Fe<sub>2</sub>Cu<sub>3</sub> (I4/mmm) was studied in MACE-MPA-0 (machine-learned potential), where its lowest zone-center optical phonon frequency (negative if imaginary) equals 98.30 cm-1.

Ca2C3 (C2/m) was studied in r2SCAN meta-GGA, where its lowest zone-center optical phonon frequency (negative if imaginary) equals 159.7 cm-1.

LaInS<sub>2</sub> (R-3m) was studied in r2SCAN meta-GGA, where its lowest zone-center optical phonon frequency (negative if imaginary) equals 37.03 cm-1.

Rb<sub>2</sub>Na<sub>2</sub>SeTe (P4mm) was studied in DFT (PBEsol), where its lowest zone-center optical phonon frequency (negative if imaginary) equals 52.76 cm-1, its ⟨ε<sub>∞</sub>⟩ equals 4.191, its directionally averaged long-wavelength refractive index equals 2.047 and its birefringence Δn (n<sub>e</sub> − n<sub>o</sub>) equals -0.018.

Within r2SCAN meta-GGA, CdPb3S4 (R3m) (at 0.5 GPa) is found to have a lowest zone-center optical phonon frequency (negative if imaginary) of -25.97 cm-1.

Within DFT (PBEsol), wurtzite ZnTe (P6<sub>3</sub>mc) ([0001]–[1-100] shear strain: +3.38%) is found to have a lowest zone-center optical phonon frequency (negative if imaginary) of 42.11 cm-1, an average κ<sub>L</sub> at room temperature of 16.70 W m⁻¹ K⁻¹, a phonon thermal conductivity perpendicular to the c-axis at room temperature of 16.74 W m⁻¹ K⁻¹, a phonon thermal conductivity along the c-axis at room temperature of 16.63 W m⁻¹ K⁻¹ and a lattice thermal conductivity (κ<sub>xx</sub> + κ<sub>yy</sub> + κ<sub>zz</sub>)/3 at room temperature with one isotope per element of 17.30 W m⁻¹ K⁻¹. Measurements on unstrained ZnTe (F-43m) find a thermal conductivity of 0.18 W/(cm K) (300 K, lattice part) and a thermal conductivity of 18 W/(m K) (300 K).

VWP<sub>2</sub> (P-3m1) was studied in PET-OMat-S (machine-learned potential), where its lowest zone-center optical phonon frequency (negative if imaginary) equals 177.0 cm-1.

TaRhFe (P6<sub>3</sub>/mmc) was studied in r2SCAN meta-GGA, where its lowest zone-center optical phonon frequency (negative if imaginary) equals 97.92 cm-1.

MgGa<sub>2</sub>SiN<sub>4</sub> (I-42m) (biaxially strained by +3% in the (001) plane) was studied in r2SCAN meta-GGA, where its lowest zone-center optical phonon frequency (negative if imaginary) equals 212.0 cm-1, its average κ<sub>L</sub> at room temperature equals 65.65 W m⁻¹ K⁻¹, its phonon thermal conductivity perpendicular to the c-axis at room temperature equals 69.08 W m⁻¹ K⁻¹ and its lattice thermal conductivity (κ<sub>xx</sub> + κ<sub>yy</sub> + κ<sub>zz</sub>)/3 at room temperature with one isotope per element equals 69.46 W m⁻¹ K⁻¹.

Within r2SCAN meta-GGA, Cd<sub>4</sub>MgS<sub>4</sub>Se (R3m) (biaxially strained by +2.4% in the (11-20) plane) is found to have a lowest zone-center optical phonon frequency (negative if imaginary) of 29.24 cm-1.

V<sub>2</sub>CuS<sub>4</sub> (Imm2) (5 GPa) was studied in r2SCAN meta-GGA, where its lowest zone-center optical phonon frequency (negative if imaginary) equals -56.44 cm-1.

Within r2SCAN meta-GGA, Ca<sub>4</sub>La<sub>4</sub>IrRu (I4/mmm) (biaxially strained by +0.5% in the (001) plane) is found to have a lowest zone-center optical phonon frequency (negative if imaginary) of -47.74 cm-1.

SrAgNiZn (R3m) was studied in DFT (PBEsol), where its lowest zone-center optical phonon frequency (negative if imaginary) equals 52.87 cm-1.

Within HSE06 hybrid DFT, YRuIn<sub>5</sub> (P4/mmm) is found to have a lowest zone-center optical phonon frequency (negative if imaginary) of 72.27 cm-1.

MgHg<sub>4</sub>S<sub>5</sub> (R3m) was studied in r2SCAN meta-GGA, where its lowest zone-center optical phonon frequency (negative if imaginary) equals 18.68 cm-1.

PdAu<sub>2</sub>Sn<sub>4</sub> (R-3m) (+1% uniaxial deformation along [0001]) was studied in PET-MAD-S 1.6 (machine-learned potential), where its lowest zone-center optical phonon frequency (negative if imaginary) equals 28.19 cm-1.

Within HSE06 hybrid DFT, CsCl-type CoAl ([001]–[110] shear strain: +1.5%) is found to have a lowest zone-center optical phonon frequency (negative if imaginary) of 330.3 cm-1.

Ga<sub>2</sub>AlB<sub>2</sub>As<sub>5</sub> (Cm) was studied in r2SCAN meta-GGA, where its lowest zone-center optical phonon frequency (negative if imaginary) equals 71.93 cm-1.

Zr<sub>2</sub>Si<sub>2</sub>TeSe (P4mm) was studied in DFT (PBEsol), where its lowest zone-center optical phonon frequency (negative if imaginary) equals 93.44 cm-1.

HfZrN<sub>2</sub>O (I4mm) was studied in MACE-MPA-0 (machine-learned potential), where its lowest zone-center optical phonon frequency (negative if imaginary) equals 130.0 cm-1.

GaAlSb<sub>2</sub> (P2<sub>1</sub>/m) was studied in PET-MAD-S 1.6+D3(BJ) (machine-learned potential), where its lowest zone-center optical phonon frequency (negative if imaginary) equals 38.54 cm-1, its average κ<sub>L</sub> at room temperature equals 21.96 W m⁻¹ K⁻¹ and its lattice thermal conductivity (κ<sub>xx</sub> + κ<sub>yy</sub> + κ<sub>zz</sub>)/3 at room temperature with one isotope per element equals 22.43 W m⁻¹ K⁻¹.

Mg<sub>3</sub>Cd<sub>2</sub>ZnO<sub>6</sub> (Amm2) was studied in rVV10, where its lowest zone-center optical phonon frequency (negative if imaginary) equals -42.65 cm-1.

Within HSE06 hybrid DFT, LaPdGe<sub>2</sub>Si (I4mm) (biaxially strained by -1% in the (100) plane) is found to have a lowest zone-center optical phonon frequency (negative if imaginary) of 98.02 cm-1.

RuCo<sub>2</sub>Ni<sub>2</sub> (R-3m) (biaxially strained by +0.8% in the (0001) plane) was studied in r2SCAN meta-GGA, where its lowest zone-center optical phonon frequency (negative if imaginary) equals 80.69 cm-1.